DFT (r2SCAN) run on SnNiTe₂ in R3̄m finished: near-Fermi-level density of states (DOS, window half-width ≈ 0.2 eV) = 0.619 states/eV per atom, ⟨vF⟩ = 7.536 10⁵ m/s
DFT (r2SCAN) run on fluorite-type NiSi₂, under 4 GPa pressure finished: near-Fermi-level density of states (DOS, window half-width ≈ 0.2 eV) = 0.273 states/eV per atom, ⟨vF⟩ = 7.234 10⁵ m/s
DFT (LDA) run on RuCu2 in I4/mmm finished: near-Fermi-level density of states (DOS, window half-width ≈ 0.2 eV) = 0.825 states/eV per atom, ⟨vF⟩ = 4.264 10⁵ m/s
DFT (LDA) run on MoSn₂S₆ in C2/m finished: near-Fermi-level density of states (DOS, window half-width ≈ 0.2 eV) = 0.591 states/eV per atom, maximum spin magnetic moment on a single atom = 0.000 μB, DOS spin polarization near EF = 17.65 %
DFT-PBEsol run on Eu₂SeTe in P4/mmm (remark: doubtful) finished: near-Fermi-level density of states (DOS, window half-width ≈ 0.2 eV) = 0.743 states/eV per atom, DOS spin polarization near EF = 82.21 %
DFT (r2SCAN) run on LiCo2GaO4 in C2/m (remark: doubtful) finished: near-Fermi-level density of states (DOS, window half-width ≈ 0.2 eV) = 0.041 states/eV per atom
DFT-PBEsol run on Sb₂GaP₂As in P3m1, in the In₂GaP₂As lattice finished: near-Fermi-level density of states (DOS, window half-width ≈ 0.2 eV) = 0.484 states/eV per atom
DFT-PBE run on Li₂AgHF₂ in P3̄m1, biaxially strained by -1.5% in the (0001) plane finished: near-Fermi-level density of states (DOS, window half-width ≈ 0.2 eV) = 0.062 states/eV per atom
LAK run on HfTa₂NbC₄ in R3m finished: near-Fermi-level density of states (DOS, window half-width ≈ 0.2 eV) = 0.273 states/eV per atom
DFT (LDA) run on Ba₂PbOsO₆ in Fm3̄m, under 3 GPa pressure finished: near-Fermi-level density of states (DOS, window half-width ≈ 0.2 eV) = 0.580 states/eV per atom, DOS spin polarization near EF = 59.95 %, maximum spin magnetic moment on a single atom = 1.050 μB
DFT-PBE run on Re3Mn3In2C2 in Pmmm (remark: not the ground state) finished: near-Fermi-level density of states (DOS, window half-width ≈ 0.2 eV) = 0.773 states/eV per atom, DOS spin polarization near EF = -3.52 %, maximum spin magnetic moment on a single atom = 2.735 μB
DFT-PBEsol run on L21 Ni₂MnGa, +1.5% [111] uniaxial strain finished: near-Fermi-level density of states (DOS, window half-width ≈ 0.2 eV) = 0.676 states/eV per atom, ⟨vF⟩ = 4.242 10⁵ m/s, DOS spin polarization near EF = -32.41 %, maximum spin magnetic moment on a single atom = 3.313 μB, strain energy = 2.306 meV per atom, tension-positive uniaxial stress = 4.230 GPa; vs observed: unstrained Ni2MnGa (Fm-3m): ordered moment = 3.05 μB (for Mn, 220 K, powder neutron diffraction)
r2SCAN+rVV10 run on MoAg in R-3m, on the lattice of MoCu finished: near-Fermi-level density of states (DOS, window half-width ≈ 0.2 eV) = 0.619 states/eV per atom, ⟨vF⟩ = 7.057 10⁵ m/s
PBE+D3(BJ) run on TiVS₄ in P3̄m1 finished: near-Fermi-level density of states (DOS, window half-width ≈ 0.2 eV) = 0.400 states/eV per atom, DOS spin polarization near EF = 6.70 %, maximum spin magnetic moment on a single atom = 0.672 μB
DFT-PBEsol run on Li₃Cu in Pm3̄m, in the Au₃Cu lattice finished: near-Fermi-level density of states (DOS, window half-width ≈ 0.2 eV) = 0.379 states/eV per atom, ⟨vF⟩ = 6.229 10⁵ m/s
r2SCAN+D3(BJ) run on Li₄Cd₂PbSn in R3̄m finished: near-Fermi-level density of states (DOS, window half-width ≈ 0.2 eV) = 0.314 states/eV per atom
DFT (r2SCAN) run on NiSi in Pmmn, -4.5% [001] uniaxial strain finished: near-Fermi-level density of states (DOS, window half-width ≈ 0.2 eV) = 0.251 states/eV per atom, ⟨vF⟩ = 6.151 10⁵ m/s, strain energy = 31.54 meV per atom, tension-positive uniaxial stress = -20.93 GPa
DFT-PBEsol run on HfNbNi₆ in P6̄m2 finished: near-Fermi-level density of states (DOS, window half-width ≈ 0.2 eV) = 0.553 states/eV per atom
DFT-PBE run on Nb₆SiAs in Pm3̄, in the V₆SiAs lattice finished: near-Fermi-level density of states (DOS, window half-width ≈ 0.2 eV) = 0.803 states/eV per atom
vdW-DF-cx run on NiAg₂Cu₄ in I4mm, under 4 GPa pressure finished: near-Fermi-level density of states (DOS, window half-width ≈ 0.2 eV) = 0.336 states/eV per atom
PW91 run on CsCl-type TiAu finished: near-Fermi-level density of states (DOS, window half-width ≈ 0.2 eV) = 1.101 states/eV per atom, ⟨vF⟩ = 2.820 10⁵ m/s, DOS spin polarization near EF = 27.26 %, Hill-averaged shear modulus GH = 23.25 GPa, maximum spin magnetic moment on a single atom = 0.893 μB; vs observed: TiAu (orthorhombic Pmma): ordered moment = 0.15 μB (for Ti, neutron diffraction)
DFT-PBE run on Ta3C2Si in P-3m1 finished: near-Fermi-level density of states (DOS, window half-width ≈ 0.2 eV) = 0.451 states/eV per atom
DFT (r2SCAN) run on TaNbCN in P4/mmm, biaxially strained by -1.2% in the (001) plane finished: near-Fermi-level density of states (DOS, window half-width ≈ 0.2 eV) = 0.364 states/eV per atom, ⟨vF⟩ = 9.082 10⁵ m/s, strain energy = 8.333 meV per atom, mean in-plane stress (negative in compression) = -10.19 GPa
DFT-PBEsol run on HfZrTi2Si4 in Pm (remark: doubtful: the k-mesh, or the interpolation on it, may be too coarse) finished: near-Fermi-level density of states (DOS, window half-width ≈ 0.2 eV) = 0.292 states/eV per atom